According to LDA, TiWO5 (space group I4mm) (at 8 GPa) has a volume of 16.1 Å³/atom. At the Stillinger-Weber (force field) level, ordered HgS₀.₅Te₀.₅ (space group Cm, no. 8) shows a volume of 29.0 Å³/atom. According to PET-OMAD-S+D3(BJ) (machine-learned potential), Ga3P2As (space group Imm2) (-2.4% uniaxial strain along [001]) has a volume of 20.2 Å³/atom. According to PET-OMat-S (machine-learned potential), In₃Cu₇ (space group C2, no. 5) has a volume of 14.9 Å³/atom. In experiments on In3Cu7 (P-1), the volume is 14.67 Å³/atom (diffraction). At the PBE level, Ag₃Cu₂Au₃ (space group P4̄m2, no. 115) ((001) plane strained biaxially by -1.5%) shows a volume of 16.3 Å³/atom. According to rigid-ion Morse (force field), ordered Mg₀.₇₅Zn₀.₂₅O (space group R3̄m, no. 166) (uniaxially strained by -1% along [112̄0]) has a volume of 9.4 Å³/atom. At the r2SCAN level, rock-salt RbBr shows a volume of 41.5 Å³/atom. When RbBr (Fm-3m) is measured, the volume is 40.65 Å³/atom (diffraction). At the PET-MAD-S 1.6+D3(BJ) (machine-learned potential) level, WMo3S3Se5 (space group P3m1) (-1.5% biaxial strain in the (0001) plane) shows a volume of 19.1 Å³/atom.